DFT results

C15 Fe2Y
functional: r2SCAN
magnetic moment: 1.23 μB/atom
measured: saturation moment per atom 0.9667 μB (4.2 K, saturation magnetization)

MnRuSe2 (P-4m2)
functional: r2SCAN+rVV10
magnetic moment: 0.00 μB/atom

Cu5Bi2B4O14 (P-1, no. 2)
functional: r2SCAN
magnetic moment: 0.04 μB/atom